{"compound": "kotulskite (PdTe)", "space_group": "No. 194", "system": "+1.5% biaxial strain in the (0001) plane", "method": "r2SCAN", "electronic DOS in a window of about ±0.2 eV centered on the Fermi energy [states/eV per atom]": 0.509, "average electron speed at the Fermi level [10⁵ m/s]": 5.806, "Drude ħω_p (rms average over x, y and z) [eV]": 5.808, "basal-plane Drude plasma energy ħω_p [eV]": 5.289, "c-axis unscreened plasma energy [eV]": 6.728, "ρ_0λ averaged over transport directions [10⁻¹⁶ Ω m²]": 9.627}
{"compound": "rhombohedral CaGa2", "space_group": "No. 166", "system": "on the lattice of CaSi2", "method": "AM05", "electronic DOS in a window of about ±0.2 eV centered on the Fermi energy [states/eV per atom]": 0.758, "average electron speed at the Fermi level [10⁵ m/s]": 5.411}
{"compound": "rock-salt HfN", "space_group": "No. 225", "method": "PBEsol", "electronic DOS in a window of about ±0.2 eV centered on the Fermi energy [states/eV per atom]": 0.301, "average electron speed at the Fermi level [10⁵ m/s]": 11.02, "Drude ħω_p (rms average over x, y and z) [eV]": 9.325, "ρ_0λ averaged over transport directions [10⁻¹⁶ Ω m²]": 6.459, "expt.": "HfN (Fm-3m): plasma energy = 8.01 eV (film, 295 K, Drude-Lorentz fit to published optical spectra)"}
{"compound": "orthorhombic InGaNAs", "space_group": "No. 25", "method": "PW91", "electronic DOS in a window of about ±0.2 eV centered on the Fermi energy [states/eV per atom]": 0.237, "average electron speed at the Fermi level [10⁵ m/s]": 5.127}
{"compound": "rock-salt ZrC", "space_group": "Fm-3m", "system": "+2.25% biaxial strain in the (001) plane", "method": "rev-vdW-DF2", "electronic DOS in a window of about ±0.2 eV centered on the Fermi energy [states/eV per atom]": 0.152, "average electron speed at the Fermi level [10⁵ m/s]": 5.498, "E(ε) − E(0) [meV per atom]": 20.57, "direction-averaged in-plane stress σ_ip (positive for tension) [GPa]": 10.81}
{"compound": "NbPt", "space_group": "P63/mmc", "system": "on the lattice of NbCu", "method": "PW91", "electronic DOS in a window of about ±0.2 eV centered on the Fermi energy [states/eV per atom]": 1.022, "average electron speed at the Fermi level [10⁵ m/s]": 3.468}
{"compound": "hexagonal ReAl2", "space_group": "No. 194", "method": "PBE", "electronic DOS in a window of about ±0.2 eV centered on the Fermi energy [states/eV per atom]": 0.364}
{"compound": "fcc Li", "method": "optB86b-vdW", "electronic DOS in a window of about ±0.2 eV centered on the Fermi energy [states/eV per atom]": 0.499, "average electron speed at the Fermi level [10⁵ m/s]": 7.986, "Drude ħω_p (rms average over x, y and z) [eV]": 6.603, "ρ_0λ averaged over transport directions [10⁻¹⁶ Ω m²]": 9.525, "expt.": "Li (Im-3m): plasma energy = 6.4 eV (Drude fit to optical data)"}
{"compound": "LaMg", "space_group": "Pm-3m", "system": "on the lattice of LaZn", "method": "r2SCAN", "electronic DOS in a window of about ±0.2 eV centered on the Fermi energy [states/eV per atom]": 0.833, "average electron speed at the Fermi level [10⁵ m/s]": 4.608, "Drude ħω_p (rms average over x, y and z) [eV]": 4.692, "ρ_0λ averaged over transport directions [10⁻¹⁶ Ω m²]": 12.13}
{"compound": "δ-AuSn", "system": "at 6 GPa", "method": "PBEsol", "electronic DOS in a window of about ±0.2 eV centered on the Fermi energy [states/eV per atom]": 0.313, "average electron speed at the Fermi level [10⁵ m/s]": 11.59, "Drude ħω_p (rms average over x, y and z) [eV]": 7.535, "basal-plane Drude plasma energy ħω_p [eV]": 7.755, "c-axis unscreened plasma energy [eV]": 7.073, "ρ_0λ averaged over transport directions [10⁻¹⁶ Ω m²]": 10.53}
{"compound": "Pd", "system": "+2.4% uniaxial strain along [001]", "method": "r2SCAN", "electronic DOS in a window of about ±0.2 eV centered on the Fermi energy [states/eV per atom]": 2.050, "average electron speed at the Fermi level [10⁵ m/s]": 2.921, "Drude ħω_p (rms average over x, y and z) [eV]": 7.285, "basal-plane Drude plasma energy ħω_p [eV]": 7.289, "c-axis unscreened plasma energy [eV]": 7.276, "ρ_0λ averaged over transport directions [10⁻¹⁶ Ω m²]": 4.331, "expt.": "unstrained Pd (Fm-3m): plasma energy = 6.5 eV (crystalline, Drude range up to 0.16 eV, damping 0.16 eV, optical), plasma energy = 5.67 eV (from infrared Drude fit, optical)"}
{"compound": "TiNi2Sn", "space_group": "Fm-3m", "method": "WC", "electronic DOS in a window of about ±0.2 eV centered on the Fermi energy [states/eV per atom]": 0.653, "average electron speed at the Fermi level [10⁵ m/s]": 3.140}
{"compound": "trigonal NbVB", "space_group": "No. 156", "method": "SCAN", "electronic DOS in a window of about ±0.2 eV centered on the Fermi energy [states/eV per atom]": 0.678, "average electron speed at the Fermi level [10⁵ m/s]": 3.608}
{"compound": "NiAs-type PtSn", "space_group": "No. 194", "method": "PBEsol", "electronic DOS in a window of about ±0.2 eV centered on the Fermi energy [states/eV per atom]": 0.366, "average electron speed at the Fermi level [10⁵ m/s]": 9.674, "isotropic shear modulus μ (Hill approximation) [GPa]": 47.68, "polycrystalline Young's modulus (Hill) [GPa]": 129.1, "c11 [GPa]": 186.5, "c12 [GPa]": 136.3}
{"compound": "L1₁-ordered PtCu", "method": "r2SCAN", "electronic DOS in a window of about ±0.2 eV centered on the Fermi energy [states/eV per atom]": 0.389, "average electron speed at the Fermi level [10⁵ m/s]": 7.971, "Drude ħω_p (rms average over x, y and z) [eV]": 7.219, "basal-plane Drude plasma energy ħω_p [eV]": 8.090, "c-axis unscreened plasma energy [eV]": 5.043, "ρ_0λ averaged over transport directions [10⁻¹⁶ Ω m²]": 8.100}
{"compound": "Cu3Au", "space_group": "Fm-3m", "method": "PBE", "electronic DOS in a window of about ±0.2 eV centered on the Fermi energy [states/eV per atom]": 0.303, "average electron speed at the Fermi level [10⁵ m/s]": 10.82}
{"compound": "zinc-blende SnGe", "system": "-1.5% biaxial strain in the (001) plane", "method": "WC", "electronic DOS in a window of about ±0.2 eV centered on the Fermi energy [states/eV per atom]": 0.045, "E(ε) − E(0) [meV per atom]": 3.547, "direction-averaged in-plane stress σ_ip (positive for tension) [GPa]": -1.330}
{"compound": "B2 ScCu", "space_group": "No. 221", "method": "PBEsol", "electronic DOS in a window of about ±0.2 eV centered on the Fermi energy [states/eV per atom]": 0.669, "average electron speed at the Fermi level [10⁵ m/s]": 4.966, "isotropic shear modulus μ (Hill approximation) [GPa]": 43.64, "polycrystalline Young's modulus (Hill) [GPa]": 114.0, "c11 [GPa]": 142.5, "c12 [GPa]": 76.14}
{"compound": "trigonal TaAlN2", "space_group": "No. 156", "method": "r2SCAN+D3(BJ)-ATM", "electronic DOS in a window of about ±0.2 eV centered on the Fermi energy [states/eV per atom]": 0.481, "average electron speed at the Fermi level [10⁵ m/s]": 3.047, "Drude ħω_p (rms average over x, y and z) [eV]": 3.506, "basal-plane Drude plasma energy ħω_p [eV]": 3.369, "c-axis unscreened plasma energy [eV]": 3.767, "ρ_0λ averaged over transport directions [10⁻¹⁶ Ω m²]": 13.95}
{"compound": "Heusler HfPd2Al", "space_group": "No. 225", "system": "at 16 GPa", "method": "PBEsol", "electronic DOS in a window of about ±0.2 eV centered on the Fermi energy [states/eV per atom]": 0.561, "average electron speed at the Fermi level [10⁵ m/s]": 4.648}
{"compound": "orthorhombic TaVN2", "space_group": "No. 25", "method": "r2SCAN", "electronic DOS in a window of about ±0.2 eV centered on the Fermi energy [states/eV per atom]": 0.070}
{"compound": "1T-LiTiS2", "system": "+0.8% biaxial strain in the (11-20) plane", "method": "r2SCAN", "electronic DOS in a window of about ±0.2 eV centered on the Fermi energy [states/eV per atom]": 0.542, "average electron speed at the Fermi level [10⁵ m/s]": 3.534, "Drude ħω_p (rms average over x, y and z) [eV]": 3.688, "ρ_0λ averaged over transport directions [10⁻¹⁶ Ω m²]": 14.91, "E(ε) − E(0) [meV per atom]": 0.994, "direction-averaged in-plane stress σ_ip (positive for tension) [GPa]": 1.209}
{"compound": "rutile IrO2", "method": "r2SCAN", "electronic DOS in a window of about ±0.2 eV centered on the Fermi energy [states/eV per atom]": 0.472}
{"compound": "tetragonal WMoN", "space_group": "No. 119", "method": "PBE", "electronic DOS in a window of about ±0.2 eV centered on the Fermi energy [states/eV per atom]": 0.640}
{"compound": "trigonal SrZn2Sb2", "space_group": "No. 164", "system": "on the lattice of CaZn2Sb2", "method": "PBE+D3(BJ)", "remark": "doubtful", "electronic DOS in a window of about ±0.2 eV centered on the Fermi energy [states/eV per atom]": 0.048}
{"compound": "B2 AuZn", "space_group": "No. 221", "system": "-0.8% biaxial strain in the (001) plane", "method": "LDA", "electronic DOS in a window of about ±0.2 eV centered on the Fermi energy [states/eV per atom]": 0.231, "average electron speed at the Fermi level [10⁵ m/s]": 14.87}
{"compound": "tetragonal WRu2", "space_group": "No. 139", "method": "PBE", "electronic DOS in a window of about ±0.2 eV centered on the Fermi energy [states/eV per atom]": 1.271, "average electron speed at the Fermi level [10⁵ m/s]": 4.130}
{"compound": "tetragonal LiNiBC", "space_group": "No. 129", "system": "on the lattice of YNiBC", "method": "LDA", "electronic DOS in a window of about ±0.2 eV centered on the Fermi energy [states/eV per atom]": 0.670}
{"compound": "AlB2-type NbB2", "space_group": "P6/mmm", "system": "-1% biaxial strain in the (11-20) plane", "method": "r2SCAN", "electronic DOS in a window of about ±0.2 eV centered on the Fermi energy [states/eV per atom]": 0.324, "average electron speed at the Fermi level [10⁵ m/s]": 8.555, "Drude ħω_p (rms average over x, y and z) [eV]": 8.748, "ρ_0λ averaged over transport directions [10⁻¹⁶ Ω m²]": 5.990, "E(ε) − E(0) [meV per atom]": 3.823, "direction-averaged in-plane stress σ_ip (positive for tension) [GPa]": -6.728}
{"compound": "antifluorite Mg2Sn", "system": "+3% biaxial strain in the (001) plane, other dimensions held", "method": "optB88-vdW", "electronic DOS in a window of about ±0.2 eV centered on the Fermi energy [states/eV per atom]": 0.099, "E(ε) − E(0) [meV per atom]": 14.10, "direction-averaged in-plane stress σ_ip (positive for tension) [GPa]": 2.618}
{"compound": "trigonal TaTiSi", "space_group": "No. 156", "method": "PBEsol", "electronic DOS in a window of about ±0.2 eV centered on the Fermi energy [states/eV per atom]": 0.868, "average electron speed at the Fermi level [10⁵ m/s]": 3.176, "Drude ħω_p (rms average over x, y and z) [eV]": 4.176, "basal-plane Drude plasma energy ħω_p [eV]": 4.933, "c-axis unscreened plasma energy [eV]": 1.909, "ρ_0λ averaged over transport directions [10⁻¹⁶ Ω m²]": 10.97}
{"compound": "rock-salt ScS", "space_group": "No. 225", "system": "+3% biaxial strain in the (111) plane", "method": "r2SCAN", "electronic DOS in a window of about ±0.2 eV centered on the Fermi energy [states/eV per atom]": 0.517, "average electron speed at the Fermi level [10⁵ m/s]": 7.239, "Drude ħω_p (rms average over x, y and z) [eV]": 6.403, "basal-plane Drude plasma energy ħω_p [eV]": 6.385, "c-axis unscreened plasma energy [eV]": 6.439, "ρ_0λ averaged over transport directions [10⁻¹⁶ Ω m²]": 9.162}